Computed values

SnPdAg₂ (Pmmn, No. 59) was studied in PET-OMat-S (machine-learned potential) (remark: without LO-TO splitting), where its highest zone-center phonon equals 161 cm-1.

SnAl₂SrO₆ (I4̄2m, No. 121) was studied in PBEsol, where its density equals 5.731 g/cm³, its mean distance to the nearest neighbour equals 1.983 Å, its lattice constant a equals 5.273 Å and its lattice constant c equals 7.426 Å.

Within LAK, AgLiTa2S6 (Cmmm) (remark: doubtful: it includes the strain energy of another functional's geometry) is found to have a formation energy of -0.84 eV/atom.

Within AM05, GaInSTe (Pm, No. 6) is found to have a theoretical smallest direct gap of 1.210 eV.

La₈Te (P6̄2m, No. 189) was studied in LDA, where its density of states within about 0.2 eV of the Fermi level equals 1.389 states/eV per atom.

Within PBEsol, zinc-blende AlP (F-43m) (+1.6% biaxial strain in the (111) plane, other dimensions held) is found to have an electron effective mass of 0.33 m_e.

AlPt₃ (Pm3̄m, No. 221) (-1.6% biaxial strain in the (001) plane) was studied in r²SCAN, where its density of states within about 0.2 eV of the Fermi level equals 0.637 states/eV per atom, its mean Fermi velocity equals 4.054 10⁵ m/s, its energy relative to the unstrained cell equals 8.879 meV/atom and its mean in-plane stress, positive in tension equals -6.199 GPa.

Within HSE06@PBE, rhombohedral KNbO3 (R3m) is found to have a theoretical band gap of 4.31 eV.

hafnium silicon selenide (HfSiSe) (P4/nmm, No. 129) was studied in PET-OMat-S (machine-learned potential), where its volume equals 18.4 Å³/atom. Experiment gives it a volume of 18.27 Å³/atom (diffraction).

Within PBEsol, In₃Cu₄ScO₈ (C2/m, No. 12) (+1.6% biaxial strain in the (001) plane) is found to have a theoretical smallest direct gap of 0.547 eV.

FeRuBi₂O₆ (P4/mmm, No. 123) (at 8 GPa) was studied in r²SCAN, where its magnetic moment equals 0.60 μB/atom.

Within MACE-MPA-0 (machine-learned potential), tantalum(III) nitride (TaN) (P6₃mc, No. 186) (remark: doubtful: it relaxed to a cell whose proportions differ from the given one's by over 8%) is found to have a volume of 12.7 Å³/atom. Experimentally, TaN (P6/mmm) has a volume of 11.28 Å³/atom (diffraction).

CoVSi (F4̄3m, No. 216) was studied in PBEsol, where its theoretical band gap equals 0.53 eV.

YSc2InN4 (I4/mmm) was studied in r²SCAN (remark: doubtful), where its hole mass (harmonic mean over directions) equals 0.538 m_e.

Within LDA, PbSrSe₂ (R3̄m, No. 166) (on the lattice of CaPbSe2) is found to have an elastic constant C33 of 104.6 GPa, an elastic constant C44 of 63.54 GPa, a Poisson's ratio (Hill average) of 0.303, a longitudinal speed of sound in a polycrystal of 4.155 km/s, a transverse speed of sound in a polycrystal of 2.210 km/s and an elastic Debye temperature of 246.4 K.

Within PBE0@PBE, AlSb (F-43m) (+0.8% biaxial strain in the (001) plane) is found to have a theoretical band gap of 2.25 eV. As measured, unstrained AlSb (sphalerite, F-43m) has a band gap of 1.6 eV (298 K).

Within LDA, Ge₂Sn (P3m1, No. 156) (-0.75% biaxial strain in the (0001) plane) is found to have a density of states within about 0.4 eV of the Fermi level of 0.156 states/eV per atom.

Within PBEsol, ordered In₀.₁₂₅Al₀.₈₇₅P (R3m, No. 160) is found to have a hole mass (harmonic mean over directions) of 0.393 m_e.

Within rigid-ion Morse (force field), orthorhombic calcium titanium trioxide (Pnma, No. 62) is found to have a volume of 11.2 Å³/atom. When CaTiO3 (Pnma) is measured, the volume is 11.18 Å³/atom (diffraction).

bct indium metal was studied in r²SCAN, where its density of states within about 0.2 eV of the Fermi level equals 0.415 states/eV per atom and its mean Fermi velocity equals 15.95 10⁵ m/s.

PtNiSi2 (Pmc21) (-3% uniaxial strain along [001]) was studied in PET-OMAD-S (machine-learned potential), where its volume equals 13.2 Å³/atom.

CoMnTe₂S₂ (Pm, No. 6) (+2.4% biaxial strain in the (001) plane) was studied in PBE (remark: doubtful), where its density of states within about 0.2 eV of the Fermi level equals 0.659 states/eV per atom, its spin polarisation near the Fermi level equals 17.55 %, its largest spin moment on one atom equals 2.625 μB, its energy relative to the unstrained cell equals 8.498 meV/atom and its mean in-plane stress, positive in tension equals 2.943 GPa.

Within HSE06@PBE, ordered Cd₀.₇₅Hg₀.₂₅Te (P3m1, No. 156) is found to have a theoretical band gap of 0.86 eV. Experimentally, Cd0.75Hg0.25Te (alloy, F-43m) has an optical gap of 1.15 eV (film, electrodeposited as x = 0.72, annealed at 300 C with Hg loss, optical absorption).

In₂Ag₃Ni₃ (Pm, No. 6) was studied in PBEsol, where its volume equals 15.0 Å³/atom.